DFT results

Within r2SCAN, orthorhombic HgAg$_2$GeO$_4$ (No. 42) is found to have a formation energy from the elements of -0.75 eV/atom.
calcium magnesium oxide (Ca<sub>3</sub>MgO<sub>4</sub>) (Cmmm) was studied in r2SCAN, where its formation energy from the elements equals -3.07 eV/atom.
Li2PbF6 (P-31m) was studied in r2SCAN, where its formation energy from the elements equals -2.64 eV/atom.
niobium manganese boride (Nb<sub>2</sub>MnB<sub>2</sub>) (P4/mbm) was studied in r2SCAN, where its formation energy from the elements equals -0.64 eV/atom.
Co2Ge (P-3m1) was studied in r2SCAN, where its formation energy from the elements equals 0.01 eV/atom.
Ag2InBSe4 (I-4) was studied in r2SCAN+rVV10, where its formation energy from the elements equals -0.31 eV/atom.
Within r2SCAN, Ti<sub>2</sub>ON (P4/mmm) is found to have a formation energy from the elements of -2.23 eV/atom.
indium tin oxide (In<sub>2</sub>SnO<sub>5</sub>) (Pnnm) was studied in r2SCAN, where its formation energy from the elements equals -1.70 eV/atom.
intermetallic ZrAuIn (P-62c) was studied in r2SCAN, where its formation energy from the elements equals -0.52 eV/atom.
rock-salt SrO was studied in r2SCAN+rVV10, where its formation energy from the elements equals -3.04 eV/atom. When it is measured, the formation enthalpy is -141.1 kcal/mol (NaCl type).
ZnGa2GeN4 (I-42m) was studied in r2SCAN+rVV10, where its formation energy from the elements equals -0.55 eV/atom.
NaIO<sub>3</sub> (Pnma) was studied in r2SCAN, where its formation energy from the elements equals -0.96 eV/atom. As measured, NaIO3 (Pnma) has a formation enthalpy of -481.8 kJ/mol (298.15 K, National Bureau of Standards evaluation of thermochemical measurements).
Within r2SCAN+rVV10, CaHgSe2 (Pmn21) is found to have a formation energy from the elements of -1.08 eV/atom.
half-Heusler TiNiSb was studied in r2SCAN, where its formation energy from the elements equals -0.56 eV/atom.
intermetallic TcRh<sub>3</sub> (P6<sub>3</sub>/mmc) was studied in r2SCAN, where its formation energy from the elements equals -0.09 eV/atom.
Al<sub>4</sub>C<sub>2</sub>SeS (Pc) was studied in r2SCAN, where its formation energy from the elements equals -0.65 eV/atom.
Within r2SCAN+rVV10, cryolite-type Na<sub>3</sub>ScF<sub>6</sub> is found to have a formation energy from the elements of -3.57 eV/atom.
scheelite-type BaWO4 (I41/a) was studied in r2SCAN, where its formation energy from the elements equals -2.88 eV/atom. In the lab, it shows a formation enthalpy of -1703 kJ/mol (298 K).
rubidium copper chloride (Rb<sub>2</sub>Cu<sub>2</sub>Cl<sub>5</sub>) (Ima2) was studied in HSE06, where its formation energy from the elements equals -1.30 eV/atom.
V2O5 (C2/m) was studied in r2SCAN+rVV10, where its formation energy from the elements equals -2.49 eV/atom. In experiments on V2O5 (Pmmn), the formation enthalpy is -2.2958 eV/atom (298.15 K, combustion calorimetry).
Within r2SCAN, LiPbCl3 (Cmcm) is found to have a formation energy from the elements of -1.66 eV/atom.
chromium aluminum germanide (CrAlGe) (F222) was studied in r2SCAN, where its formation energy from the elements equals 0.00 eV/atom.
Within HSE06, scandium vanadium oxide (Sc<sub>4</sub>V<sub>2</sub>O<sub>9</sub>) (P-3c1) is found to have a formation energy from the elements of -3.37 eV/atom.
CdCr<sub>2</sub>Se<sub>4</sub> spinel was studied in r2SCAN, where its formation energy from the elements equals -0.84 eV/atom.
LiPN2 (I-42d) was studied in r2SCAN+rVV10, where its formation energy from the elements equals -1.01 eV/atom.
calcium indium tin nitride (CaIn<sub>2</sub>SnN<sub>4</sub>) (I-42m) was studied in r2SCAN, where its formation energy from the elements equals -0.30 eV/atom.
Within r2SCAN, intermetallic CaNiIn<sub>5</sub> (P4/mmm) is found to have a formation energy from the elements of -0.32 eV/atom.
Within HSE06, luzonite Cu<sub>3</sub>AsS<sub>4</sub> is found to have a formation energy from the elements of -0.30 eV/atom. In the lab, Cu3AsS4 (phase not stated) shows a formation enthalpy of -172.2 kJ/mol (298 K, EMF).
bismuth scandium oxide (BiSc<sub>2</sub>O<sub>2</sub>) (I4/mmm) was studied in r2SCAN, where its formation energy from the elements equals -2.78 eV/atom.
Within r2SCAN+rVV10, lanthanum tin antimonide (La<sub>5</sub>Sn<sub>2</sub>Sb<sub>2</sub>) (Cmce) is found to have a formation energy from the elements of -1.17 eV/atom.
Within r2SCAN, zirconium molybdenum nitride (ZrMoN<sub>2</sub>) (P6<sub>3</sub>/mmc) is found to have a formation energy from the elements of -0.94 eV/atom.
Within r2SCAN+U, yttrium manganese iron oxide (Y<sub>2</sub>MnFeO<sub>6</sub>) (P2<sub>1</sub>/c) is found to have a formation energy from the elements of -2.94 eV/atom.